DFT results

With BLYP, we obtain for face-centered cubic Pt a cell volume per atom of 16.6 Å³ per atom. Experimentally, it has a volume of 15.08 Å³/atom (diffraction).

With HSE06+D3(BJ), we obtain for C$_9$H$_7$N$_3$ (P$\bar{1}$) a cell volume per atom of 10.5 Å³ per atom. Experiment gives C9H7N3 (P-1) a volume of 10.68 Å³/atom (100 K, diffraction).